Calculated properties

| formula | space group | method | average volume per atom [Å³/atom] | experiment |
|---|---|---|---|---|
| NiAl2O5 | P-1 | r²SCAN+U | 9 | - |
| Cs4 Cu1 Ga1 Se4 | I222 | r²SCAN+rVV10 | 35 | - |
| B3 Nb5 | P2/m | r²SCAN | 13 | - |
| Be2 Ge1 La2 Si1 | P6₃mc | r²SCAN | 21 | - |
| Bi2 Ru2 Si1 Sr1 | P4mm | r²SCAN | 25 | - |
| Ir2 O6 Ti1 | P2₁/c | r²SCAN | 10 | - |
| Mg1 P5 Pt1 Sc3 | Cm | r²SCAN+rVV10 | 18 | - |
| Co1 F1 P1 Zn1 | P4/nmm | r²SCAN+rVV10 | 15 | - |
| C1 O4 Ta1 | I4₁/a | r²SCAN+rVV10 | 14 | - |
| Hf3MoN6 | Cmc21 | r²SCAN | 12 | - |
| As2 Ge3 Se3 | P2₁ | r²SCAN+rVV10 | 26 | - |
| bct tin | I4/mmm | r²SCAN | 27 | volume 29.51 Å³/atom (diffraction) |